Calculations on tetragonal GdFeSi [P4/nmm] with r²SCAN+rVV10 yield a total magnetic moment per atom of 1.80 μB per atom. Experimentally, GdFeSi (P4/nmm) has a saturation moment per atom of 2.37 μB (PbFCl type).
With DFT (r2SCAN), we obtain for tetragonal CaBe$_{2}$N$_{2}$ [I4/mcm] a density ρ of 2.73 g/cm³, a decomposition energy ΔE$_{d}$ (compound minus competing phases) of -92 meV per atom and a cohesion energy of 5.13 eV atom⁻¹.
Calculations on tetragonal TaCo$_{2}$B$_{4}$ [P-4m2] with DFT (r2SCAN) yield a density ρ of 9.71 g/cm³, a cohesion energy of 6.48 eV atom⁻¹ and a density of states at the Fermi energy of 0.28 per eV per atom.
With r²SCAN+U, we obtain for AuVF7 [C2/m] a density ρ of 5.22 g/cm³ and a decomposition energy ΔE$_{d}$ (compound minus competing phases) of 62 meV per atom.
With r²SCAN+rVV10, we obtain for Cs3LuI6 [C2] a density ρ of 3.93 g/cm³, a decomposition energy ΔE$_{d}$ (compound minus competing phases) of 102 meV per atom and a cohesion energy of 3.20 eV atom⁻¹. Measurements on Cs3LuI6 (phase not stated) find a density of 4.8 g/cm³ (Ce-doped).
Calculations on cubic EuF$_{2}$ with DFT-PBE yield a total magnetic moment per atom of 2.33 μB per atom.
With DFT (r2SCAN), we obtain for hexagonal Sr$_{4}$Ni$_{3}$O$_{9}$ [P-6] a formation energy from the elements of -2.04 eV atom⁻¹.
With hybrid DFT (HSE06), we obtain for fluorite-type BaF$_{2}$ an atomic volume of 19.9 Å³/atom. When it is measured, the volume is 19.86 Å³/atom (diffraction).
With DFT (r2SCAN), we obtain for Ti2RuRh [Fm-3m] an atomic volume of 14.5 Å³/atom.
With rev-vdW-DF2, we obtain for orthorhombic BaLuAuSe$_{3}$ [Cmcm] a density ρ of 7.98 g/cm³ and a decomposition energy ΔE$_{d}$ (compound minus competing phases) of 26 meV per atom.
With r²SCAN+rVV10, we obtain for orthorhombic PbAl$_{2}$O$_{4}$ [Ama2] an atomic volume of 13.9 Å³/atom. Experimentally, it has a volume of 14.14 Å³/atom (diffraction).
With DFT-PBE, we obtain for orthorhombic LuPtGa$_{2}$ [Cmcm] (NSP calculation) a formation energy from the elements of -0.88 eV atom⁻¹.
With DFT (r2SCAN), we obtain for monoclinic CuRhO(AsO$_{4}$) [C2/c] a calculated electronic band gap of 0.86 eV.
With DFT (r2SCAN), we obtain for trigonal CaCd$_{2}$P$_{2}$ [P-3m1] a density ρ of 4.84 g/cm³, a decomposition energy ΔE$_{d}$ (compound minus competing phases) of -102 meV per atom and a cohesion energy of 2.92 eV atom⁻¹. As measured, it has a density of 4.87 g/cm³ (CaAl2Si2 type, X-ray density, X-ray diffraction).
With r²SCAN+U, we obtain for orthorhombic TiTaO$_{4}$ [Cmmm] an atomic volume of 11.5 Å³/atom.
With hybrid DFT (HSE06), we obtain for tetragonal BeF$_{2}$ [I-42d] a total magnetic moment per atom of 0.00 μB per atom.
With r²SCAN+U, we obtain for monoclinic CoMoCl$_{5}$ [C2/m] a total magnetic moment per atom of 0.00 μB per atom.
With r²SCAN+rVV10, we obtain for CsBiO2 [C2/c] a bulk modulus B$_{0}$ of 27 GPa.
Calculations on tetragonal CuGaSi$_{2}$N$_{4}$ [I-4] with r²SCANh yield an atomic volume of 10.0 Å³/atom.
With DFT (r2SCAN), we obtain for Pt3Sb [Pm-3m] a density ρ of 17.59 g/cm³, a cohesion energy of 4.98 eV atom⁻¹ and a density of states at the Fermi energy of 1.13 per eV per atom.
With DFT (r2SCAN), we obtain for tetragonal NaAcO$_{2}$ [I4$_{1}$/amd] a density ρ of 6.41 g/cm³, a decomposition energy ΔE$_{d}$ (compound minus competing phases) of -39 meV per atom and a cohesion energy of 5.37 eV atom⁻¹.
With DFT (r2SCAN), we obtain for orthorhombic Y$_{2}$FeN$_{3}$ [Immm] a total magnetic moment per atom of 0.00 μB per atom.
With the free ion's multiplets, we obtain for rhombohedral Ce$_{2}$Ir$_{5}$B$_{2}$ [R-3m] an effective magnetic moment of the free f ion at 300 K of 2.6 μB.
Calculations on PbS [R3m] with DFT-PBE yield a density ρ of 4.62 g/cm³, a decomposition energy ΔE$_{d}$ (compound minus competing phases) of 103 meV per atom and a cohesion energy of 3.45 eV atom⁻¹. In the lab, PbS (Fm-3m) shows a cohesive energy of 574.2 kJ/mol (298.15 K, atomisation enthalpy at 298 K). In the lab, PbS (galena, Fm-3m) shows a density of 7.597 g/cm³ (at STP).
With DFT (r2SCAN), we obtain for orthorhombic Nb$_{3}$Zn$_{4}$Al$_{3}$ [Cmmm] a formation energy from the elements of -0.32 eV atom⁻¹.
With DFT-PBEsol, we obtain for rhombohedral La$_{3}$SbSe$_{3}$ [R3c] an atomic volume of 26.9 Å³/atom.
Calculations on Ni4RhH4 [I4/m] with PBEsol+DMFT at 600 K with a fixed double counting, paramagnetic yield a DMFT-calculated electronic gap of the paramagnet of 0.0 eV, a mass enhancement m*/m from DFT+DMFT of 1.6, a coefficient of the T-linear electronic heat capacity per formula unit in DMFT of 28.7 mJ/(mol K²), a largest unscreened (instantaneous) local moment along one axis within DMFT of 1.17 μB and a largest PM-state long-lived site magnetic moment along one axis calculated with DMFT of 0.2 μB.
With r²SCAN+U, we obtain for rhombohedral Ac$_{2}$NiVO$_{6}$ [R-3] a site magnetic moment (max.) of 1.68 μB, a saturation magnetisation μ_0M_s of 0.28 T and an energy advantage of parallel spin alignment over the best alternative arrangement of 9 meV per magnetic atom.
Calculations on tetragonal CsRbAu$_{2}$Cl$_{6}$ [I-4m2] with r²SCAN+rVV10 yield a total magnetic moment per atom of 0.00 μB per atom.
Calculations on LuAlO3 [Ia-3] with hybrid DFT (HSE06) yield a formation energy from the elements of -3.40 eV atom⁻¹.
Calculations on RbLu2Cl6 [Fm-3m] with DFT (r2SCAN) yield a density ρ of 3.88 g/cm³, a decomposition energy ΔE$_{d}$ (compound minus competing phases) of 137 meV per atom, a cohesion energy of 4.20 eV atom⁻¹ and a density of states at the Fermi energy of 0.37 per eV per atom.
With r²SCAN+U, we obtain for monoclinic Li$_{2}$Co$_{2}$GeO$_{5}$ [Cc] a total magnetic moment per atom of 0.00 μB per atom.